LDA gives Ir₂Si (P6₃/mmc) (external pressure of 5 GPa) a V/N of 13.1 Å³/atom.
GGA-PBE predicts that Zn₈S₂Se₃Te₃ (Pm) has a mean Zn-site bond distance (CN = 4) of 2.531 Å.
LDA gives Hf5ZrN6 (P-6m2) (at 4 GPa) a mean density of states in a window of roughly ±0.4 eV centred on E_F of 0.248 states/eV per atom.
LDA predicts that Nb2O5 (Pmm2) (-0.5% biaxial strain in the (010) plane) has a m_h* (harmonic average over directions) of 1.873 m_0.
GGA-PBEsol predicts that Ga₂Al₂AsSb₃ (Pm) has a V/N of 27.4 Å³/atom.
r²SCAN predicts that ThHf2O6 (C2/m) has a V/N of 14.5 Å³/atom.
GW (G0W0 from LDA) predicts that rhombohedral KNbO₃ (R3m) has a calculated band-gap energy of 3.81 eV.
In the lab, MgB2 (P6/mmm) shows a plasma energy of 6.3 eV (roughly, along c, from the spectral weight below 1.7 eV, at room temperature, by ellipsometry and reflectivity, on a single crystal) and a plasma energy of 6.3 eV (in the basal plane, 295 K, ellipsometry and reflectivity). PW91 gives AlB2-type MgB₂ (P6/mmm) a mean density of states in a window of roughly ±0.2 eV centred on E_F of 0.235 states/eV per atom, a mean carrier speed at the Fermi energy of 8.291 10⁵ m/s, an orientationally averaged unscreened plasma frequency of 7.014 eV, a ħω_p,ab of 7.126 eV, a ħω_p,c of 6.783 eV and a mean ρ_0 × λ over crystal directions of 9.105 10⁻¹⁶ Ω m².